Computed values

Br substituting for Se in NbCs2SeCl5 (I4mm, no. 107) (1 in 4) was studied in r²SCAN, where its lattice parameter a equals 7.415 angstrom, its lattice parameter c equals 10.53 angstrom, its mean separation between the doped site and its nearest neighbour (NN) equals 2.622 angstrom and its change in average atomic volume equals 0.160 %. Within HSE, a neutral Si vacancy in calcium nickel silicide Ca3Ni4Si4 (I-43m, no. 217) (33-atom cell) is found to have a density of states within about 0.4 eV of the Fermi energy of 0.381 states/eV per atom. A neutral native Nb interstitial in strontium niobium oxide Sr3Nb2O7 (I4/mmm, no. 139) (24-atom cell) was studied in r²SCAN, where its density of states within about 0.4 eV of the Fermi energy equals 0.358 states/eV per atom. Within N12, the (010) surface of Ca2SiS4 (Fddd) (11.9 Å film) is found to have an ionization potential of 5.75 eV. Within GGA-PBEsol, Mg substituting for Cd in Cu2CdGeTe4 (I-42m) (1 in 4) is found to have a substitution energy E_sub of -0.77 eV. Zr substituting for Ti in BaSrTiSe4 (P21/m) (1 in 4) was studied in BLYP (remark: doubtful: it includes the strain energy of another functional's geometry), where its substitution energy E_sub equals -0.29 eV. Within r2SCAN+rVV10, K substituting for Mo in 2H-MoTe2 (1 in 8) is found to have a lattice parameter a of 3.551 angstrom, a lattice parameter c of 15.05 angstrom, an average of the 6 shortest interatomic distances from the doping site of 3.145 angstrom and a change in average atomic volume of 6.629 %. Cu substituting for Au in Pd-Au-Zn compound Pd2AuZn (P4/mmm, no. 123) (1 in 8) was studied in r2SCAN+SOC, where its substitution energy E_sub equals 0.19 eV. the Cr2Sc2CSi2(010) surface (C2/m, no. 12) (8.6 Å film) was studied in DFT-LDA (remark: doubtful: it includes the strain energy of another functional's geometry), where its surface energy σ equals 2.74 J/m^2. Sn4Ge4SeSTe6 (Pm) was studied in GGA-PBEsol, where its strong-absorption onset (α = 10 μm⁻¹) equals 0.742 eV, its optical reflectivity at a wavelength of 589 nm equals 74.02 %, its index of refraction n for 589 nm light equals 3.585, its k (589 nm) equals 5.845, its index of refraction n for 193 nm light equals 1.078 and its k (193 nm) equals 1.954. Within GGA-PBEsol, F substituting for O (site 2 of 2) in In2CrAlO6 (R3) (16.7% F) is found to have a lattice parameter a of 5.339 angstrom, a lattice parameter c of 13.90 angstrom, an average of the 4 shortest interatomic distances from the doping site of 2.238 angstrom and a change in average atomic volume of 6.804 %. Within WC, a neutral Au vacancy in potassium gold silver oxide K2AuAgO4 (Amm2, no. 38) (32-atom cell) is found to have a total magnetization of the cell of 2.974 μB and a maximum spin magnetic moment on a single atom of 0.600 μB. Within MGGAC, a nanosheet of Li2TeI6 (R-3, no. 148) (1 layer) is found to have an electron affinity of 4.21 eV. Within HSE, the (110) facet of zinc oxide ZnO (I4cm, no. 108) (9.0 Å film) is found to have a calculated direct band gap of 2.983 eV. When bulk ZnO (P63mc) is measured, the band gap is 3.37 eV (powder, 10 K, photoluminescence). The (100) facet of Pt-Ni-Cu compound Pt2NiCu3 (C2/m, no. 12) (11.7 Å film) was studied in r²SCAN (remark: doubtful: the average over energy may be far from the value at the Fermi level itself, and can even change the other way), where its density of states within about 0.2 eV of the Fermi energy equals 0.634 states/eV per atom. The (001) surface of YCu4 (I4/mmm) (6.7 Å film) was studied in GGA-PBEsol, where its surface energy σ equals 1.32 J/m^2. A (110) film of MgIrZn (about 9 Å thick, with Cd for the outermost Mg) was studied in HSE, where its calculated electronic band gap equals 0.00 eV. Si substituting for As in beta-As2Te3 (R-3m, no. 166) (1 in 14) was studied in rVV10, where its substitution energy E_sub equals 0.46 eV. the vanadium germanide VGe (P213, no. 198) was studied in r²SCAN, where its formation energy equals -0.26 eV/atom. Bi substituting for Nb in beta-Nb2C (1 in 18) was studied in GGA-PBEsol, where its substitution energy E_sub equals 4.43 eV. Within HISS, Pt substituting for Al (site 4 of 5) in Ti-Al compound TiAl3 (I4/mmm, no. 139) (4.17% Pt) is found to have a density of states within about 0.4 eV of the Fermi energy of 0.319 states/eV per atom. Within HSE, La substituting for Sc in scandium molybdenum oxide Sc3MoO6 (R-3, no. 148) (1 in 12) is found to have a calculated maximum bandgap in the neighbourhood of the Fermi energy of 2.678 eV, a calculated ε(lowest unoccupied) − ε(highest occupied) of 2.678 eV, a total magnetization of the cell of 12 μB and a maximum spin magnetic moment on a single atom of 1.912 μB. Within rev-vdW-DF2, the Ca-Pd-In compound Ca4PdIn (C2/c, no. 15) is found to have a density of states within about 0.4 eV of the Fermi energy of 0.690 states/eV per atom. Within r²SCAN, BiAlPbBaO6 (F-43m, no. 216) (remark: doubtful: the cell and its end members may not have kept one structure) is found to have a mixing energy relative to Ba2AlBiO6 and Pb2AlBiO6 in the Fm-3m structure of 0.066 meV per atom. Within r²SCAN, a neutral Au vacancy (site 4 of 4) in La-Au-Al compound La3Au8Al3 (P-1, no. 2) (28-atom cell) is found to have a density of states within about 0.4 eV of the Fermi energy of 0.514 states/eV per atom. Within AM05, Cd substituting for Pd in lanthanum cobalt palladium carbide La2CoPdC (P4/mmm, no. 123) (1 in 6) is found to have a density of states within about 0.4 eV of the Fermi energy of 0.590 states/eV per atom. Within r2SCAN+rVV10+SOC, the (10-10) facet of titanium zinc telluride Ti6ZnTe2 (P-62m, no. 189) (18.3 Å film) (remark: doubtful: it includes the strain energy of another functional's geometry) is found to have a surface energy σ of 1.60 J/m^2. Within DFT-LDA, As substituting for Te (site 1 of 5) in MgCd5SeTe5 (Pm) (1 in 10) is found to have a calculated maximum bandgap in the neighbourhood of the Fermi energy of 0.457 eV and a calculated ε(lowest unoccupied) − ε(highest occupied) of 0.000 eV. Within WC, the HfTe2Cl2(001) surface (C2/m, no. 12) (12.9 Å film) (remark: doubtful: it includes the strain energy of another functional's geometry) is found to have a surface energy σ of 0.07 J/m^2. Within mBEEF, the Ti-Zn-Ga compound TiZnGa (P63/mmc, no. 194) (remark: doubtful: it includes the strain energy of another functional's geometry) is found to have a formation energy of -0.41 eV/atom. Within BEEF-vdW, the (001) facet of molybdenum vanadium oxide Mo2VO6 (P42/mnm, no. 136) (4.2 Å film) is found to have a maximum spin magnetic moment on a single atom of 2.411 μB. A neutral Ta vacancy (site 2 of 3) in tantalum niobium tungsten carbide Ta3Nb3W2C4 (P3m1, no. 156) (48-atom cell, from the pure elements) was studied in r²SCAN, where its E_f equals 4.53 eV.